Relaxed structures from a DFT study of Cu on Y's site in YF3 (Pnma)

They can include metastable forms and reference structures, such as a clean host or a free molecule. Learned potentials proposed many of the starting structures, and made any amorphous part.

A periodic cell (CuF72Y23, charge +4, net moment 2 μB), relaxed in DD-RSH-CAM with forces of up to 0.13 eV/Å left:
96
Lattice="6.3732 -6.8609 4.3766 -6.3732 -6.8609 -4.3766 6.3732 0 -8.7532" pbc="T T T"
Cu 0.555 -6.46 -11.994
F 2.27 -6.353 -11.483
Y 2.448 -8.685 -10.533
F 1.071 -7.281 -9.329
Y 5.447 -1.842 -9.235
F 3.018 -5.185 -9.134
Y 5.487 -8.585 -8.903
F 3.291 -8.581 -8.382
F 5.335 -6.355 -8.35
Y 0.889 -5.124 -8.397
F 5.285 -3.879 -8.37
F 5.307 -10.629 -8.165
F -1.009 -6.388 -8.247
F 2.082 -10.67 -7.147
F 2.149 -6.376 -7.05
F 8.496 -6.364 -7.1
F 2.196 -3.823 -7.119
F 8.502 -3.83 -7.099
F 6.654 -1.331 -7.106
F 0.144 -8.508 -6.955
F 6.564 -8.543 -6.96
Y 3.947 -11.889 -6.949
Y 4.049 -5.107 -6.776
F 6.328 -12.248 -6.297
Y 2.313 -8.521 -6.287
F 6.232 -5.112 -6.259
Y 2.35 -1.662 -6.343
Y 8.696 -8.398 -6.24
F -0.169 -5.105 -6.217
F 4.265 -7.281 -6.113
F 4.299 -2.908 -6.085
F 4.242 -0.37 -6.06
F 4.185 -9.818 -6.048
F -2.221 -7.151 -5.927
F 7.476 -9.935 -5.102
F 7.297 -2.959 -5.017
F 1.04 -9.804 -4.922
F 1.013 -7.285 -4.854
F 7.386 -7.244 -4.917
F 1.006 -2.954 -4.941
F 3.098 -11.944 -4.817
F -5.347 -7.247 -4.814
F 3.041 -5.098 -4.791
F 9.384 -5.113 -4.812
Y 5.545 -8.549 -4.691
Y -0.855 -8.553 -4.555
Y 5.48 -1.677 -4.551
Y 0.919 -11.984 -4.333
Y 0.878 -5.098 -4.183
F 9.705 -8.526 -4.078
Y 7.158 -5.106 -4.132
F 3.372 -8.528 -4.031
F 3.335 -1.657 -3.96
F 5.38 -10.715 -3.938
F -3.016 -8.569 -3.867
F 11.645 -6.465 -3.918
F 5.296 -6.383 -3.879
F -0.945 -10.752 -3.761
F 5.29 -3.829 -3.841
F -1.024 -6.411 -3.72
F -1.01 -3.909 -3.721
F 2.141 -13.231 -2.772
Y 4.049 -11.971 -2.671
F 2.135 -10.7 -2.713
F 6.583 -8.594 -2.708
F 2.183 -6.384 -2.739
F 8.499 -6.346 -2.74
F 2.177 -3.811 -2.747
Y 4.026 -5.097 -2.475
F 0.106 -1.704 -2.517
F 0.199 -8.728 -2.426
Y 2.415 -8.482 -2.066
Y -2.014 -5.255 -2.1
F 6.205 -5.109 -1.859
Y 2.385 -1.693 -1.938
F 0.021 -12.197 -1.751
F 0.08 -5.17 -1.749
F -2.366 -3.06 -1.726
F -2.098 -9.933 -1.617
F 4.195 -9.905 -1.611
F -2.099 -7.396 -1.612
F 4.262 -7.285 -1.615
F 4.239 -2.917 -1.595
F 0.73 -11.603 -0.803
F 7.384 -7.297 -0.6
F 1.092 -7.543 -0.471
F 1.032 -2.945 -0.52
F 3.063 -5.126 -0.352
Y 5.519 -8.576 -0.248
Y 0.872 -5.123 0.307
F 2.837 -11.035 0.408
F 3.346 -8.566 0.471
F 5.453 -6.353 0.65
F 1.755 -10.656 1.096
Y 3.944 -5.105 1.81
F 4.243 -7.25 2.675

A periodic cell (CuF72Y23, charge +3, net moment 1 μB), relaxed in DD-RSH-CAM with forces of up to 0.13 eV/Å left:
96
Lattice="6.3732 -6.8609 4.3766 -6.3732 -6.8609 -4.3766 6.3732 0 -8.7532" pbc="T T T"
Cu 0.498 -6.399 -12.117
F 2.135 -6.5 -11.509
Y 2.369 -8.665 -10.584
F 2.882 -5.149 -9.392
F 1 -7.295 -9.3
Y 5.437 -1.877 -9.254
Y 5.434 -8.535 -8.971
F 3.268 -8.565 -8.396
Y 0.87 -5.155 -8.398
F 5.276 -3.849 -8.26
F 5.338 -10.628 -8.246
F -1.044 -6.373 -8.154
F 5.273 -6.374 -8.239
F 2.105 -10.657 -7.161
F 2.233 -3.841 -7.173
F 6.583 -1.381 -7.167
F 2.203 -6.383 -7.105
F 8.448 -6.377 -7.131
F 8.445 -3.849 -7.129
F 8.149 -10.682 -7.013
F 6.538 -8.52 -7.018
Y 3.958 -11.886 -6.939
F 0.153 -8.521 -6.906
Y 4.067 -5.111 -6.734
F 6.27 -12.304 -6.352
Y 2.388 -1.668 -6.36
Y 2.34 -8.529 -6.275
Y 8.661 -8.411 -6.302
F -0.087 -5.114 -6.15
F 6.22 -5.127 -6.19
F 4.243 -0.372 -6.055
F 4.216 -9.822 -6.043
F 4.245 -7.292 -6.028
F 4.268 -2.913 -6.011
F -2.141 -7.264 -5.939
F 7.425 -9.932 -5.096
F 7.278 -2.954 -5.002
F 1.105 -2.944 -4.953
F 3.068 -11.948 -4.874
F 1.056 -9.825 -4.895
F 1.092 -7.292 -4.863
F 7.371 -7.279 -4.918
F -5.437 -7.239 -4.883
F 3.063 -5.11 -4.751
F 9.362 -5.118 -4.838
Y 5.524 -8.572 -4.63
Y -0.807 -8.546 -4.573
F -3.115 -5.014 -4.573
Y 5.466 -1.649 -4.515
Y 0.987 -12.008 -4.255
F 9.702 -8.539 -4.1
Y 0.916 -5.094 -4.12
Y 7.167 -5.11 -4.126
F 3.378 -8.525 -3.972
F 11.608 -6.417 -3.995
F 5.382 -10.729 -3.857
F -3.047 -8.575 -3.939
F 3.345 -1.659 -3.9
F -0.927 -6.44 -3.784
F 5.318 -6.391 -3.825
F -0.918 -3.824 -3.804
F 5.307 -3.833 -3.799
F -0.96 -10.755 -3.739
F 8.524 -6.359 -2.774
F 2.162 -13.215 -2.696
F 2.238 -10.662 -2.682
F 2.18 -6.375 -2.68
F 2.192 -3.824 -2.698
F 6.593 -8.568 -2.648
Y -2.255 -5.198 -2.505
F 0.145 -1.697 -2.543
Y 4.068 -11.953 -2.35
F 0.208 -8.73 -2.405
Y 4.056 -5.107 -2.426
F -0.14 -11.435 -2.059
Y 2.439 -8.492 -1.967
Y 2.405 -1.698 -1.887
F -0.154 -5.122 -1.764
F 6.248 -5.114 -1.807
F -2.313 -3.022 -1.798
F -2.19 -9.886 -1.661
F 4.324 -9.779 -1.652
F -2.163 -7.324 -1.677
F 4.274 -7.243 -1.574
F 4.273 -2.968 -1.562
F 7.462 -7.286 -0.582
F 1.012 -2.974 -0.551
F 1.008 -7.404 -0.513
Y 5.602 -8.549 -0.271
F 3.045 -5.129 -0.341
F 1.153 -11.521 -0.226
Y 0.788 -5.149 0.234
F 3.153 -8.672 0.335
F 5.446 -6.377 0.612
Y 3.898 -5.127 1.82
F 4.207 -7.273 2.613

A periodic cell (CuF72Y23, charge +3, net moment 3 μB), relaxed in DD-RSH-CAM with forces of up to 0.17 eV/Å left:
96
Lattice="6.3732 -6.8609 4.3766 -6.3732 -6.8609 -4.3766 6.3732 0 -8.7532" pbc="T T T"
Cu 0.519 -6.409 -12.13
F 2.182 -6.512 -11.492
Y 2.396 -8.657 -10.564
F 2.897 -5.149 -9.371
F 1.002 -7.297 -9.295
Y 5.426 -1.864 -9.285
Y 5.449 -8.538 -8.963
F 3.281 -8.561 -8.389
Y 0.867 -5.154 -8.403
F 5.35 -10.634 -8.252
F 5.28 -3.827 -8.254
F 5.279 -6.369 -8.234
F -1.048 -6.373 -8.149
F 2.111 -10.653 -7.174
F 2.23 -3.837 -7.17
F 6.591 -1.261 -7.177
F 2.199 -6.383 -7.102
F 8.443 -6.371 -7.133
F 8.446 -3.835 -7.128
F 8.137 -10.682 -6.992
F 6.538 -8.524 -7.015
Y 3.973 -11.893 -6.943
F 0.156 -8.522 -6.9
Y 4.063 -5.108 -6.738
Y 2.386 -1.667 -6.367
F 6.26 -12.302 -6.336
Y 2.343 -8.529 -6.273
Y 8.655 -8.407 -6.307
F -0.092 -5.116 -6.153
F 6.22 -5.121 -6.193
F 4.222 -9.82 -6.049
F 4.247 -7.29 -6.029
F 4.274 -2.909 -6.012
F 4.242 -0.38 -6.049
F -2.139 -7.264 -5.938
F 7.429 -9.927 -5.089
F 1.099 -2.946 -4.955
F 7.267 -2.94 -5.022
F 3.065 -11.94 -4.88
F 1.059 -9.824 -4.894
F 1.091 -7.291 -4.86
F 7.369 -7.277 -4.923
F 9.354 -5.111 -4.853
F 3.064 -5.108 -4.751
Y 5.522 -8.568 -4.627
Y -0.806 -8.548 -4.574
F -3.15 -5.029 -4.574
Y 5.456 -1.647 -4.494
Y 0.983 -12.01 -4.258
F 9.699 -8.539 -4.111
Y 0.914 -5.092 -4.128
Y 7.167 -5.107 -4.128
F 3.377 -8.528 -3.971
F 11.588 -6.424 -4.02
F 5.381 -10.725 -3.857
F -3.039 -8.575 -3.926
F 3.341 -1.667 -3.895
F -0.929 -6.44 -3.783
F 5.317 -6.388 -3.828
F -0.935 -3.836 -3.816
F 5.31 -3.83 -3.798
F -0.952 -10.751 -3.727
F 8.531 -6.358 -2.784
F 2.171 -13.221 -2.711
F 2.219 -10.67 -2.664
F 6.591 -8.566 -2.652
F 2.176 -6.373 -2.68
F 2.187 -3.825 -2.697
F 0.137 -1.715 -2.562
Y -2.257 -5.205 -2.498
Y 4.064 -11.954 -2.355
F 0.211 -8.732 -2.4
Y 4.058 -5.106 -2.427
F -0.149 -11.467 -2.031
Y 2.436 -8.49 -1.969
Y 2.402 -1.699 -1.887
F -0.156 -5.115 -1.763
F 6.246 -5.112 -1.808
F -2.319 -3.023 -1.807
F -2.18 -9.887 -1.652
F 4.314 -9.783 -1.656
F -2.134 -7.329 -1.663
F 4.27 -7.244 -1.575
F 4.272 -2.972 -1.558
F 7.458 -7.288 -0.59
F 0.942 -0.405 -0.553
F 1.014 -7.399 -0.51
F 1.004 -2.964 -0.543
Y 5.597 -8.554 -0.283
F 3.045 -5.124 -0.341
F 1.144 -11.621 -0.146
Y 0.787 -5.138 0.237
F 3.155 -8.675 0.333
F 5.449 -6.374 0.61
Y 3.897 -5.125 1.812
F 4.2 -7.278 2.589

A periodic cell (CuF72Y23, charge +2), relaxed in DD-RSH-CAM with forces of up to 0.14 eV/Å left:
96
Lattice="6.3732 -6.8609 4.3766 -6.3732 -6.8609 -4.3766 6.3732 0 -8.7532" pbc="T T T"
F 1.837 -6.137 -11.81
Y 2.366 -8.653 -10.576
F 1.043 -7.18 -9.384
Y 5.562 -8.366 -9.075
F 2.986 -5.106 -9.097
Y 5.589 -1.801 -8.976
F 3.305 -8.574 -8.352
F -1.064 -6.378 -8.317
F 5.788 -12.953 -8.238
F 5.339 -6.342 -8.238
Y 0.878 -5.134 -8.244
F 5.381 -3.876 -8.166
F 2.02 -10.76 -7.094
F 0.18 -8.5 -7.082
F 6.425 -10.946 -6.99
F 6.512 -8.526 -6.987
F 2.171 -6.428 -7.047
F 8.592 -6.393 -7.034
F 2.181 -3.871 -7.033
F 8.602 -3.89 -7.027
Y 3.77 -12.061 -6.883
F 6.576 -1.706 -6.949
Y 4.068 -5.147 -6.767
Y 2.307 -8.574 -6.278
Y 8.767 -8.558 -6.277
Y 2.312 -1.747 -6.306
F 4.242 -9.974 -6.216
F -0.194 -5.159 -6.211
F 6.242 -5.161 -6.16
F 4.267 -0.373 -6.192
F 6.138 -11.915 -6.113
F 4.24 -7.345 -6.067
F 4.257 -2.961 -6.052
F -2.25 -7.289 -6.043
F 0.919 -9.824 -4.982
F 2.994 -12.019 -4.856
F 7.394 -9.919 -4.919
F 0.942 -7.289 -4.934
F 7.389 -7.314 -4.914
F 1.008 -3.028 -4.931
F 7.382 -3.009 -4.91
F 3.009 -5.177 -4.788
Y 5.521 -8.595 -4.677
Y 5.546 -1.694 -4.688
Y -0.933 -8.539 -4.608
F 9.508 -5.145 -4.643
Y 0.81 -12.002 -4.214
F 3.31 -8.636 -4.086
Y 0.783 -5.176 -4.096
Y 7.102 -5.164 -4.118
F 3.339 -1.672 -4.117
F 9.715 -8.568 -3.962
F 5.29 -10.746 -3.883
F 5.288 -6.444 -3.867
F -1.108 -3.891 -3.858
F -2.97 -8.584 -3.758
F -1.173 -6.368 -3.848
F 5.284 -3.871 -3.849
F -0.998 -10.739 -3.685
F 2.112 -13.31 -2.88
F 2.097 -10.7 -2.872
F 2.124 -6.464 -2.764
F 2.144 -3.914 -2.786
F 8.398 -6.45 -2.733
F 0.149 -1.799 -2.689
Y 3.946 -12.012 -2.558
F 6.509 -8.648 -2.635
F 0.064 -8.434 -2.567
Y 3.978 -5.188 -2.462
Y -2.338 -5.045 -2.347
Y 2.305 -1.783 -2.117
Y 2.286 -8.61 -1.926
F -0.152 -5.156 -1.8
F 6.144 -5.168 -1.814
F 4.198 -7.343 -1.676
F 0.111 -12.029 -1.557
F 4.128 -9.919 -1.642
F -2.325 -7.204 -1.629
F 4.173 -2.981 -1.617
F -2.028 -2.95 -1.572
F -2.044 -9.932 -1.409
F 2.564 -11.989 -0.679
F 1.087 -0.7 -0.663
F 7.35 -7.328 -0.609
F 1.079 -3.092 -0.576
F 0.868 -9.708 -0.53
F 1.092 -7.208 -0.534
F 3.071 -5.156 -0.386
Y 5.49 -8.609 -0.295
Cu 0.999 -12.472 -0.122
Y 0.911 -5.127 0.281
F 3.39 -8.481 0.445
F 5.384 -6.398 0.64
F 2.412 -10.562 1.638
Y 4.073 -5.166 1.974
F 4.322 -7.237 2.887

A periodic cell (CuF72Y23, charge +2, net moment 2 μB), relaxed in DD-RSH-CAM with forces of up to 0.14 eV/Å left:
96
Lattice="6.3732 -6.8609 4.3766 -6.3732 -6.8609 -4.3766 6.3732 0 -8.7532" pbc="T T T"
F 1.899 -6.172 -11.747
Y 2.368 -8.626 -10.586
F 1.048 -7.19 -9.362
Y 5.564 -8.375 -9.073
F 2.997 -5.109 -9.09
Y 5.531 -1.786 -8.959
F 3.311 -8.57 -8.355
F -1.056 -6.388 -8.307
F 5.688 -12.952 -8.233
F 5.353 -6.341 -8.232
Y 0.889 -5.137 -8.239
F 5.386 -3.86 -8.169
F 2.025 -10.763 -7.097
F 0.184 -8.511 -7.074
F 8.582 -6.382 -7.055
F 6.44 -10.995 -6.99
F 6.507 -8.555 -6.993
F 2.179 -6.43 -7.038
F 2.182 -3.874 -7.021
F 8.602 -3.869 -7.05
F 6.57 -1.678 -6.965
Y 3.777 -12.081 -6.9
Y 4.074 -5.15 -6.766
Y 2.311 -8.584 -6.281
Y 8.75 -8.555 -6.291
Y 2.309 -1.747 -6.297
F 4.247 -9.985 -6.22
F -0.185 -5.154 -6.206
F 6.241 -5.149 -6.16
F 4.253 -0.391 -6.173
F 6.149 -11.955 -6.107
F 4.247 -7.354 -6.063
F -2.237 -7.304 -6.051
F 4.261 -2.964 -6.051
F 0.927 -9.832 -4.973
F 2.985 -12.029 -4.861
F 7.403 -9.922 -4.917
F 0.949 -7.294 -4.93
F 7.385 -7.317 -4.928
F 1.006 -3.019 -4.911
F 7.386 -3 -4.923
F 3.012 -5.171 -4.775
Y 5.53 -8.6 -4.674
F 9.48 -5.146 -4.657
Y 5.551 -1.7 -4.683
Y -0.926 -8.544 -4.61
Y 0.802 -12.005 -4.193
F 3.314 -8.647 -4.084
Y 0.782 -5.176 -4.091
Y 7.112 -5.164 -4.125
F 3.338 -1.691 -4.099
F 9.711 -8.566 -3.956
F 5.299 -10.751 -3.885
F 5.291 -6.445 -3.868
F -2.986 -8.56 -3.791
F -1.157 -6.371 -3.844
F -1.102 -3.878 -3.844
F 5.288 -3.872 -3.849
F -1.02 -10.731 -3.714
F 2.115 -13.322 -2.863
F 2.102 -10.707 -2.858
F 2.123 -6.464 -2.76
F 2.136 -3.909 -2.766
F 8.397 -6.461 -2.738
Y 3.953 -12.012 -2.553
F 6.514 -8.649 -2.63
F 0.075 -8.452 -2.566
F 0.162 -1.742 -2.645
Y 3.985 -5.192 -2.467
Y -2.365 -5.058 -2.367
Y 2.326 -1.781 -2.119
Y 2.288 -8.616 -1.925
F 6.15 -5.169 -1.813
F -0.152 -5.135 -1.789
F 4.194 -7.345 -1.677
F 0.047 -12.061 -1.64
F 4.14 -9.908 -1.646
F -2.292 -7.213 -1.627
F 4.176 -2.981 -1.628
F -2.046 -2.949 -1.571
F -2.053 -9.919 -1.424
F 2.663 -12.031 -0.679
F 7.352 -7.328 -0.595
F 1.071 -2.979 -0.558
F 1.082 -0.524 -0.642
F 0.864 -9.752 -0.534
F 1.088 -7.217 -0.535
F 3.056 -5.138 -0.401
Y 5.488 -8.598 -0.279
Cu 1.013 -12.527 -0.152
Y 0.907 -5.105 0.266
F 3.379 -8.487 0.437
F 5.352 -6.403 0.607
F 2.397 -10.561 1.62
Y 4.074 -5.16 1.974
F 4.297 -7.248 2.869

A periodic cell (CuF72Y23, charge +3, net moment 5 μB), relaxed in HSE06:
96
Lattice="6.3732 -6.8609 4.3766 -6.3732 -6.8609 -4.3766 6.3732 0 -8.7532" pbc="T T T"
Cu 0.597 -6.262 -12.196
F 2.245 -6.455 -11.429
Y 2.394 -8.636 -10.591
F 1.038 -7.31 -9.266
Y 5.475 -1.802 -9.217
F 3.046 -5.192 -9.147
Y 5.452 -8.574 -8.948
F 3.266 -8.555 -8.378
Y 0.876 -5.222 -8.394
F 5.319 -3.821 -8.256
F 5.27 -10.621 -8.224
F -1.063 -6.394 -8.216
F 5.324 -6.388 -8.248
F 6.616 -1.229 -7.182
F 2.087 -10.666 -7.148
F 8.449 -6.388 -7.119
F 2.172 -3.833 -7.146
F 8.458 -3.842 -7.115
F 2.145 -6.407 -7.039
Y 3.987 -11.909 -6.93
F 6.501 -8.553 -6.933
F 0.123 -8.509 -6.908
F 8.174 -10.642 -6.813
Y 4.044 -5.114 -6.801
Y 8.694 -8.436 -6.351
Y 2.379 -1.674 -6.366
F 6.257 -12.262 -6.297
Y 2.323 -8.548 -6.269
F -0.135 -5.131 -6.193
F 6.217 -5.142 -6.195
F 4.238 -7.28 -6.062
F 4.288 -2.928 -6.053
F 4.25 -0.383 -6.076
F 4.203 -9.83 -6.034
F -2.155 -7.207 -5.974
F 7.566 -10.013 -5.088
F -5.379 -7.24 -4.975
F 7.279 -2.958 -5.031
F 1.022 -9.829 -4.886
F 7.412 -7.315 -4.902
F 1.07 -2.962 -4.946
F 3.106 -11.939 -4.79
F 1.064 -7.27 -4.842
F 3.052 -5.11 -4.762
F 9.35 -5.131 -4.823
Y 5.507 -8.53 -4.67
Y -0.824 -8.477 -4.595
F -3.263 -4.96 -4.571
Y 5.466 -1.675 -4.546
Y 0.952 -12.025 -4.236
F 9.713 -8.53 -4.084
F 11.608 -6.364 -4.069
Y 0.876 -5.085 -4.135
Y 7.159 -5.122 -4.124
F 3.349 -8.524 -4.003
F 5.434 -10.717 -3.938
F -3.043 -8.544 -3.944
F 3.332 -1.678 -3.943
F -1.011 -10.734 -3.758
F -1.022 -6.389 -3.796
F 5.302 -6.402 -3.849
F -1.022 -3.851 -3.832
F 5.295 -3.83 -3.806
F 2.15 -13.234 -2.733
F 2.184 -10.666 -2.674
F 6.581 -8.581 -2.68
F 2.136 -6.382 -2.672
F 8.508 -6.357 -2.74
F 2.173 -3.822 -2.705
F 0.14 -1.724 -2.567
Y 4.043 -11.943 -2.526
F 0.181 -8.699 -2.439
Y -2.252 -5.165 -2.366
Y 4.034 -5.116 -2.439
F -0.185 -11.461 -2.146
Y 2.415 -8.515 -1.987
Y 2.398 -1.696 -1.911
F -0.113 -5.122 -1.775
F 6.223 -5.122 -1.803
F -2.247 -3.005 -1.755
F -2.18 -9.883 -1.656
F 4.318 -9.825 -1.718
F -2.105 -7.326 -1.649
F 4.264 -7.267 -1.624
F 4.281 -2.971 -1.55
F 7.451 -7.3 -0.583
F 1.053 -7.479 -0.467
F 1.047 -2.955 -0.529
Y 5.569 -8.566 -0.29
F 3.062 -5.136 -0.343
F 1.2 -11.617 -0.069
Y 0.823 -5.138 0.243
F 3.229 -8.694 0.315
F 5.408 -6.394 0.566
Y 3.92 -5.148 1.873
F 4.226 -7.285 2.592

A periodic cell (CuF72Y23, charge +2, net moment 2 μB), relaxed in HSE06 with forces of up to 0.15 eV/Å left:
96
Lattice="6.3732 -6.8609 4.3766 -6.3732 -6.8609 -4.3766 6.3732 0 -8.7532" pbc="T T T"
F 1.908 -6.199 -11.695
Y 2.35 -8.597 -10.627
F 1.063 -7.179 -9.354
Y 5.548 -8.416 -9.064
F 3.009 -5.108 -9.095
Y 5.521 -1.751 -8.977
F 3.31 -8.564 -8.358
F 5.618 -12.948 -8.275
F -1.055 -6.386 -8.321
Y 0.889 -5.13 -8.25
F 5.335 -6.356 -8.245
F 5.37 -3.849 -8.189
F 2.019 -10.749 -7.1
F 8.546 -6.389 -7.06
F 8.575 -3.852 -7.064
F 6.426 -11.009 -7.012
F 6.494 -8.571 -6.985
F 0.169 -8.514 -7.038
F 2.173 -6.432 -7.032
F 2.176 -3.865 -7.012
F 6.547 -1.659 -6.965
Y 3.789 -12.071 -6.908
Y 4.073 -5.148 -6.773
Y 2.328 -8.587 -6.276
Y 8.741 -8.562 -6.299
Y 2.316 -1.74 -6.285
F 4.26 -9.976 -6.233
F -0.175 -5.151 -6.199
F 6.25 -5.144 -6.181
F 4.264 -0.386 -6.174
F 6.148 -12.016 -6.103
F -2.194 -7.295 -6.071
F 4.26 -7.345 -6.065
F 4.273 -2.964 -6.054
F 0.958 -9.845 -4.954
F 7.423 -9.928 -4.917
F 0.979 -7.29 -4.915
F 7.395 -7.315 -4.923
F 1.024 -3.018 -4.886
F 7.401 -2.989 -4.925
F 2.995 -12.021 -4.849
F 3.025 -5.165 -4.758
Y 5.532 -8.604 -4.667
F 9.453 -5.146 -4.671
Y 5.558 -1.694 -4.672
Y -0.897 -8.548 -4.627
Y 0.8 -12.007 -4.174
F 3.314 -8.652 -4.069
Y 0.789 -5.176 -4.074
Y 7.112 -5.158 -4.133
F 3.34 -1.687 -4.087
F 9.703 -8.555 -3.958
F 5.296 -10.744 -3.897
F -3.015 -8.554 -3.864
F -1.158 -6.381 -3.859
F 5.287 -6.447 -3.877
F -1.108 -3.869 -3.852
F 5.286 -3.861 -3.858
F -1.039 -10.719 -3.734
F 2.118 -13.316 -2.827
F 2.095 -10.712 -2.814
F 2.115 -6.479 -2.736
F 8.391 -6.458 -2.731
F 2.124 -3.9 -2.733
Y 3.971 -12.012 -2.557
F 6.513 -8.647 -2.613
F 0.079 -8.487 -2.552
F 0.151 -1.718 -2.607
Y 3.986 -5.193 -2.466
Y -2.379 -5.064 -2.398
Y 2.347 -1.768 -2.077
Y 2.297 -8.628 -1.895
F 6.161 -5.166 -1.813
F -0.147 -5.141 -1.8
F 0.029 -12.052 -1.701
F 4.171 -9.915 -1.655
F 4.216 -7.345 -1.691
F -2.276 -7.227 -1.655
F 4.205 -2.993 -1.641
F -2.054 -2.947 -1.596
F -2.065 -9.938 -1.436
F 2.745 -12.014 -0.601
F 7.373 -7.315 -0.573
F 1.098 -0.489 -0.598
F 0.831 -9.87 -0.489
F 1.083 -7.259 -0.515
F 1.077 -2.958 -0.539
F 3.058 -5.143 -0.393
Y 5.501 -8.591 -0.279
Cu 1.016 -12.452 -0.146
Y 0.893 -5.113 0.253
F 3.343 -8.499 0.392
F 5.329 -6.413 0.583
F 2.368 -10.57 1.596
Y 4.049 -5.156 1.95
F 4.276 -7.243 2.833

A periodic cell (CuF72Y23, charge +1, net moment 3 μB), relaxed in HSE06:
96
Lattice="6.3732 -6.8609 4.3766 -6.3732 -6.8609 -4.3766 6.3732 0 -8.7532" pbc="T T T"
F 1.987 -6.611 -11.719
Y 2.332 -8.677 -10.654
F 1.075 -7.324 -9.319
F 2.935 -5.177 -9.277
Y 5.516 -8.489 -9.04
Y 5.465 -1.712 -8.961
Y 0.812 -5.164 -8.468
F 3.361 -8.602 -8.373
F 5.299 -6.398 -8.262
F 5.674 -10.845 -8.233
F 5.282 -3.876 -8.248
F -1.044 -6.48 -8.14
F 8.301 -10.887 -7.243
F 2.166 -10.76 -7.075
F 2.162 -6.441 -7.112
F 8.521 -6.41 -7.113
F 2.14 -3.884 -7.11
F 8.547 -3.904 -7.077
F 0.162 -8.581 -6.959
F 6.532 -8.539 -7.032
Y 4.113 -12.072 -6.862
F 6.503 -1.798 -6.928
Y 4.029 -5.147 -6.794
Y 2.361 -8.597 -6.322
Y 8.683 -8.548 -6.317
Y 2.33 -1.736 -6.304
F 6.237 -5.141 -6.19
F 4.295 -9.859 -6.116
F -0.179 -5.131 -6.142
F 6.085 -12.084 -5.96
F -2.179 -7.271 -5.964
F 4.254 -7.298 -6.047
F 4.221 -3.011 -6.023
F 4.2 -0.479 -5.982
F 7.41 -9.87 -4.977
F 1.054 -9.843 -4.925
F 1.039 -7.287 -4.9
F 7.416 -7.292 -4.932
F 1.015 -2.986 -4.873
F 7.439 -3.029 -4.877
F 3.092 -12.02 -4.763
F 3.021 -5.128 -4.756
F 9.451 -5.129 -4.761
Y 5.547 -8.592 -4.664
F -5.137 -7.079 -4.659
Y -0.827 -8.58 -4.637
Y 5.536 -1.728 -4.64
Y 0.902 -12.006 -4.184
Y 7.23 -5.161 -4.089
Y 0.818 -5.136 -4.111
F 3.347 -8.572 -4.035
F 9.664 -8.611 -3.992
F -2.997 -8.652 -3.946
F 3.345 -1.759 -3.934
F -0.967 -10.751 -3.752
F 5.313 -10.703 -3.808
F 11.606 -6.546 -3.834
F -1.1 -6.398 -3.842
F 5.322 -6.433 -3.843
F 5.333 -3.879 -3.846
F -1.095 -3.846 -3.828
F 2.144 -10.69 -2.776
F 2.126 -13.31 -2.735
F 2.153 -6.404 -2.738
F 8.521 -6.447 -2.723
F 2.115 -3.859 -2.683
F 6.525 -8.584 -2.601
F 0.136 -8.532 -2.565
Y 4.012 -12 -2.506
Y -2.383 -5.137 -2.471
Y 4.033 -5.125 -2.466
F 0.156 -1.622 -2.428
Y 2.393 -8.512 -2.018
Y 2.388 -1.732 -1.914
F 6.227 -5.152 -1.797
F -0.189 -5.125 -1.8
F -2.245 -7.277 -1.686
F -2.266 -3.031 -1.684
F 0.052 -11.992 -1.592
F -2.085 -9.889 -1.585
F 4.215 -9.829 -1.644
F 4.25 -7.268 -1.618
F 4.266 -3.003 -1.638
F 1.123 -9.767 -0.588
F 1.056 -7.271 -0.562
F 2.806 -11.903 -0.484
F 7.409 -7.315 -0.538
F 1.052 -2.916 -0.466
F 3.053 -5.128 -0.393
Y 5.519 -8.561 -0.225
Cu 0.992 -11.505 -0.044
Y 0.842 -5.121 0.259
F 3.327 -8.584 0.415
F 5.398 -6.406 0.626
Y 4.051 -5.163 1.957
F 4.206 -7.317 2.711
